Calculated properties

| crystal | symmetry | system | theory | remark | result | expt. |
|---|---|---|---|---|---|---|
| orthorhombic Ta2WMoSe8 | Pmm2 | +1.2% (010) biaxial strain | LDA | - | atomic volume 20.7 Å3/atom | - |
| Al4AsSb2P | Pm | - | r2SCAN | - | ΔH_f -0.40 eV per atom | - |
| tetragonal RbPb2I5 | I4/mcm | external pressure of 2 GPa | PBEsol | doubtful | direction-averaged hole mass m_h (harmonic mean) 0.915 mₑ | - |
| monoclinic PdP2 | C2/c | +1.5% (001) biaxial strain | PBE | - | CBM effective mass 0.24 mₑ | - |
| 1T-NbSe2 | P-3m1 | -3% (0001) biaxial strain | PBE+D3(BJ) | without LO-TO splitting | highest Γ-point phonon frequency 322 cm⁻¹ | - |
| hexagonal LiS | P6_3/mmc | - | PBEsol | - | atomic volume 15.8 Å3/atom | - |
| GaAlO3 | Pm-3m | on the lattice of InAlO3 | LDA | - | incompressibility 160 GPa | - |
| hexagonal MoSTe | P6_3mc | - | optB88-vdW | - | atomic volume 22.4 Å3/atom | - |
| InAlN2 | P3m1 | +0.75% uniaxial strain along [1-100] | PBE+D3(BJ) | - | direction-averaged hole mass m_h (harmonic mean) 0.443 mₑ; energy relative to the unstrained structure 0.473 meV per atom; uniaxial stress (tension positive) 1.539 GPa | - |
| monoclinic BaSrTi2O6 | Cm | - | WC | doubtful: it includes the strain energy of another functional's geometry | ΔH_f -3.23 eV per atom | - |
| 4H-Si | P63/mmc | - | PET-OMAD-S (machine-learned potential) | - | single-crystal elastic constant C44 43.00 GPa; ν_H 0.261; H_V (empirical estimate) 7.496 GPa; v_L (polycrystal) 8.121 km/s; polycrystalline transverse sound velocity 4.619 km/s; elastic-constant Debye temperature T_D 562.8 K | Si (Fd-3m): Vickers hardness = 1100 kgf/mm², longitudinal speed of sound = 9 km/s (293 K), transverse speed of sound = 5.5 km/s, Debye temperature = 645 K (single crystal, 280 K); Si (amorphous): Poisson's ratio = 0.22 (298 K) |
| fluorite CdF2 | - | - | PET-MAD-S 1.6 (machine-learned potential) | - | atomic volume 13.0 Å3/atom | volume = 13.03 Å³/atom (diffraction) |
| fluorite-type CoSi2 | Fm-3m | external pressure of 12 GPa | PBEsol | - | lowest zone-center optical phonon frequency (negative if imaginary) 378.3 cm⁻¹ | - |
| PbGe3 | P3m1 | - | PET-OMat-S (machine-learned potential) | - | shear modulus (VRH average) 23.16 GPa; Young's modulus (Voigt–Reuss–Hill average) 59.12 GPa; single-crystal elastic constant C11 74.33 GPa; single-crystal elastic constant C12 29.74 GPa; single-crystal elastic constant C13 24.89 GPa; single-crystal elastic constant C33 88.95 GPa | - |
| PtSe2 | - | nanosheet, biaxial strain ε_∥ = +0.75% | PBE | - | calculated E_gap 1.40 eV | - |
| hexagonal Zr5Ni3B | P6_3/mcm | - | PBE | - | ΔH_f -0.35 eV per atom | - |